cubic Ir<sub>3</sub>Cr (space group Pm-3m, No. 221), -0.75% axial strain in the [111] direction by hybrid DFT (HSE06) => computed bandgap energy 0.00 eV
SnGeBi4Se8, sheet by DFT (LDA) (remark: doubtful) => E<sub>vac</sub> − E<sub>F</sub> 5.77 eV
tetragonal MnTbSb<sub>2</sub> (space group P4/nmm, No. 129) by PET-OMat-S (machine-learned potential) => G<sub>Hill</sub> 35.92 GPa, VRH Young's modulus 86.93 GPa, Poisson's ratio from the Hill-averaged bulk and shear moduli 0.210, speed of sound (longitudinal, polycrystalline) 3.518 km/s, polycrystalline transverse sound velocity 2.131 km/s, elastic-constant Debye temperature T<sub>D</sub> 243.1 K
hexagonal gallium(II) selenide (space group P6<sub>3</sub>/mmc, No. 194) by DFT (r2SCAN) => computed bandgap energy 0.00 eV; vs experiment: GaSe (phase not stated): band gap 2.02 eV (298 K)
cubic PbZrO3 (space group Pm-3m) by PET-OMAD-S (machine-learned potential) => volume per atom 14.2 Å3/atom; vs experiment: PbZrO3 (Pbam): volume 14.27 Å³/atom (100 K, diffraction)
VFeIr2 (space group Pmmm) by DFT (LDA) => average DOS within approximately ±0.2 eV of the Fermi level 1.120 states/eV per atom, mean Fermi velocity ⟨v<sub>F</sub>⟩ 3.137 10⁵ m/s, spin polarization ratio near the Fermi energy -9.16 %, largest local spin magnetic moment μ<sub>spin</sub> 2.302 μB
orthorhombic copper indium selenide (space group Cmmm, No. 65), P2/m-type order, 67% pairs of dissimilar atoms by DFT-PBEsol (remark: doubtful) => total energy with respect to the R-3m-ordered phase 32.06 meV/atom
tetragonal Ga<sub>3</sub>Au<sub>5</sub> (space group P4/mmm, No. 123) by DFT (r2SCAN) => ρ<sub>calc</sub> 14.29 g/cm3, ⟨d<sub>NN</sub>⟩ 2.759 Å, lattice parameter a 3.522 Å, c 11.19 Å, avg. NN distance at the Ga site (10 neighbors) 2.846 Å
rhombohedral In<sub>2</sub>AgNi<sub>2</sub>Co<sub>3</sub> (space group R3m, No. 160) by optB88-vdW => net magnetic moment μ 0.58 μB per atom
tetragonal Pt<sub>12</sub>WMg<sub>3</sub> (space group P4/mmm, No. 123) by hybrid DFT (HSE06) => average DOS within approximately ±0.4 eV of the Fermi level 0.487 states/eV per atom
trigonal Al<sub>3</sub>Cu<sub>10</sub>Ni (space group P3m1, No. 156) by WC => computed bandgap energy 0.00 eV
tetragonal PdCoCaGe<sub>2</sub> (space group I-4m2, No. 119) by hybrid DFT (HSE06) => average DOS within approximately ±0.2 eV of the Fermi level 0.344 states/eV per atom, spin polarization ratio near the Fermi energy 5.05 %, G<sub>Hill</sub> 40.83 GPa, VRH Young's modulus 106.0 GPa, single-crystal elastic constant C11 156.7 GPa, single-crystal elastic constant C12 26.35 GPa
Heusler Co2MnGa (space group Fm-3m) by DFT-PBEsol => average DOS within approximately ±0.2 eV of the Fermi level 0.564 states/eV per atom, mean Fermi velocity ⟨v<sub>F</sub>⟩ 1.894 10⁵ m/s, spin polarization ratio near the Fermi energy 74.53 %, largest local spin magnetic moment μ<sub>spin</sub> 2.574 μB; vs experiment: ordered moment 3 μB (L21, for Mn)
monoclinic C<sub>2</sub>H<sub>4</sub>N<sub>2</sub>NiSe<sub>4</sub> (space group P2<sub>1</sub>/c, No. 14) by HISS => computed bandgap energy 3.13 eV
MnAl6 (space group Cmcm), -2.25% uniaxial strain along [001], other dimensions held by hybrid DFT (HSE06) => computed bandgap energy 0.00 eV; vs experiment: unstrained MnAl6 (Cmcm): band gap 0 eV (metallic, no gap)
1T-molybdenum(IV) sulfide, at 4 GPa by GFN1-xTB (tight binding) (remark: doubtful: it relaxed to a cell whose proportions differ from the given one's by over 8%) => average DOS within approximately ±0.2 eV of the Fermi level 0.581 states/eV per atom, mean Fermi velocity ⟨v<sub>F</sub>⟩ 3.255 10⁵ m/s